DFT results

## (02-21)-oriented SnGe2 surface [P-3m1]
DFT-r2SCAN results
surface energy σ: 0.97 J m⁻²

## (20-3)-oriented BaHgCd2GeS6 surface [Cc]
DFT-r2SCAN results
remark: perhaps lowered by a distortion
surface energy σ: 0.39 J m⁻²

## BaZrSeS2 [P4/mbm]
r2SCAN+rVV10 results
total magnetic moment per atom: 0.00 μ_B/atom

## cesium metaniobate [P4mm]
DFT-HSE06 results
average volume per atom: 18.1 A^3/atom
observed: CsNbO3 (P21/c): volume 18.67 Å³/atom (diffraction)

## Ni3Ge2 [Pmma], interstitial C
DFT-PBEsol results
interstitial carbon binding energy: -2.48 eV
effective volume of one added carbon atom: 9.9 Å³
change in total cell magnetisation on addition of one carbon atom: 0.00 μ_B

## LiGeSeS [C2/m]
r2SCAN+D4 results
enthalpy of formation: -0.73 eV per atom

## Bi2O5 [C2/c]
DFT-HSE06 results
enthalpy of formation: -0.52 eV per atom

## LiCuMgSe2 [P3m1]
DFT-r2SCAN results
optical dielectric constant calculated with r2SCAN: 6.82

## (0001)-oriented Ti7In2B12 surface [P-6m2]
RPBE results
E_ad of O using RPBE: 0.80 eV

## baria [P6_3/mmc]
DFT-r2SCAN results
average volume per atom: 24.9 A^3/atom

## CsNdTe2 [P63/mmc]
DFT-HSE06 results
remark: 4f levels left out
theoretical smallest direct band-gap energy E_g,dir: 2.55 eV
theoretical band-gap energy (incl. SOC): 1.58 eV

## (001)-oriented La6Hf10SnSe6S20 surface [C2/m]
DFT-r2SCAN results
WF: 3.94 eV